VWN (No. 157)
functional: r2SCAN+rVV10
near-Fermi-level density of states (DOS, window half-width ≈ 0.2 eV): 0.679 states/eV per atom

InGaS2 (No. 31)
functional: HLE17
harmonic mean of the directional hole effective masses: 0.616 m_0

B5N3PAs (No. 44)
functional: PBEsol
aggregate shear-wave velocity VS: 7.277 km/s
Debye temperature derived from elastic moduli: 1179 K

chalcopyrite AgTlSe2 (No. 122)
functional: HSE06
cell volume per atom: 29.3 A^3/atom
lab value: AgTlSe2 (P-31m): volume 28.01 Å³/atom (diffraction)

Ti3GaB4 (No. 47)
functional: LDA
near-Fermi-level density of states (DOS, window half-width ≈ 0.2 eV): 0.347 states/eV per atom

B2NP (No. 160)
functional: r²SCAN
me*: 0.40 m_0

Ag4CuNCl2 (Immm)
functional: BEEF-vdW
cell volume per atom: 21.4 A^3/atom

K2CaZnF6 (No. 225)
functional: PBEsol
remark: without LO-TO splitting
highest Γ-point phonon frequency: 512 1/cm